Simulation summary

Formula & Symmetry & experiment & Theory & Result \\
\hline
LaRhSb (lanthanum rhodium antimonide) & P-62m & LaRhSb (orthorhombic TiNiSi-type, Pnma): Debye temperature = 252 K (calorimetric, heat capacity) & MACE-MPA-0 (machine-learned potential) & elastic constant C44 34.74 GPa; highest zone-centre vibration of the computed cell 159.8 cm⁻¹; Poisson's ratio (Hill average) 0.353; longitudinal speed of sound in a polycrystal 3.877 km/s; transverse speed of sound in a polycrystal 1.850 km/s; elastic Debye temperature 216.9 K \\
FePtNi2 & P-6m2 & - & EAM (force field) & elastic constant C44 53.50 GPa; Poisson's ratio (Hill average) 0.359; longitudinal speed of sound in a polycrystal 4.208 km/s; transverse speed of sound in a polycrystal 1.971 km/s; elastic Debye temperature 289.9 K \\
intermetallic MnFeNi & P3m1 & - & MACE-MPA-0 (machine-learned potential) & elastic constant C44 70.91 GPa; Poisson's ratio (Hill average) 0.258 \\
TaNbC (tantalum niobium carbide) & P3m1 & - & PET-OMat-S (machine-learned potential) & elastic constant C44 77.24 GPa; Poisson's ratio (Hill average) 0.301 \\
Cd2Zn3S3Te2 & R3m & - & Stillinger-Weber (force field) & elastic constant C44 27.21 GPa \\
alpha-MgH2 & P42/mnm & - & DFT-PBEsol & elastic constant C44 36.65 GPa; Poisson's ratio (Hill average) 0.240; longitudinal speed of sound in a polycrystal 8.112 km/s; transverse speed of sound in a polycrystal 4.742 km/s; elastic Debye temperature 726.6 K \\
CoIrNi2Si8 (cobalt iridium nickel silicide) & R-3m & - & GFN1-xTB (tight binding) & elastic constant C44 15.99 GPa; highest zone-centre vibration of the computed cell 331.7 cm⁻¹; Poisson's ratio (Hill average) 0.435; longitudinal speed of sound in a polycrystal 5.078 km/s; transverse speed of sound in a polycrystal 1.717 km/s; elastic Debye temperature 236.0 K \\
PbZnSe2 (lead zinc selenide) & R3m & - & PET-MAD-S 1.6+D3(BJ) (machine-learned potential) & elastic constant C44 5.20 GPa; Poisson's ratio (Hill average) 0.283 \\
LiFeN & P63mc & - & DFT-PBEsol & elastic constant C44 24.39 GPa; Poisson's ratio (Hill average) 0.311; longitudinal speed of sound in a polycrystal 6.460 km/s; transverse speed of sound in a polycrystal 3.385 km/s; elastic Debye temperature 515.4 K \\
MoRuN2 & P63/mmc & - & PET-OMat-S (machine-learned potential) & elastic constant C44 77.95 GPa; Poisson's ratio (Hill average) 0.323; longitudinal speed of sound in a polycrystal 6.855 km/s; transverse speed of sound in a polycrystal 3.505 km/s; elastic Debye temperature 541.8 K \\
TaNbCN & P3m1 & - & PET-OMat-S (machine-learned potential) & elastic constant C44 152.7 GPa \\
NaBiTiSnO6 & R3 & - & MACE-MPA-0 (machine-learned potential) & elastic constant C44 66.03 GPa; highest zone-centre vibration of the computed cell 696.2 cm⁻¹; energy of mixing from NaBiTi2O6 and NaBiSn2O6 in the R3 structure 13.92 meV/atom; Poisson's ratio (Hill average) 0.274; longitudinal speed of sound in a polycrystal 5.721 km/s; transverse speed of sound in a polycrystal 3.194 km/s \\
Rb2Bi2Al2O7 (rubidium bismuth aluminum oxide) & P-3m1 & - & SevenNet-0 (machine-learned potential) & elastic constant C44 5.22 GPa; highest zone-centre vibration of the computed cell 869.5 cm⁻¹; Poisson's ratio (Hill average) 0.336 \\
Al4AsP3O16 & I-4 & - & MACE-MPA-0+D3(BJ) (machine-learned potential) & elastic constant C44 16.44 GPa; highest zone-centre vibration of the computed cell 1150 cm⁻¹; energy of mixing from AlAsO4 and AlPO4 in the I-4 structure 0.662 meV/atom; Poisson's ratio (Hill average) 0.109; longitudinal speed of sound in a polycrystal 4.438 km/s; transverse speed of sound in a polycrystal 2.940 km/s \\
InGaScAlO6 & R3 & - & MACE-MPA-0 (machine-learned potential) & elastic constant C44 77.11 GPa; highest zone-centre vibration of the computed cell 647.5 cm⁻¹; energy of mixing from InGaAl2O6 and InGaSc2O6 in the R3 structure 2.708 meV/atom; Poisson's ratio (Hill average) 0.308; longitudinal speed of sound in a polycrystal 7.353 km/s; transverse speed of sound in a polycrystal 3.875 km/s \\
TiTaRuCo & P4mm & - & PET-OMat-S (machine-learned potential) & elastic constant C44 78.41 GPa; Poisson's ratio (Hill average) 0.335; longitudinal speed of sound in a polycrystal 5.221 km/s; transverse speed of sound in a polycrystal 2.600 km/s; elastic Debye temperature 354.9 K \\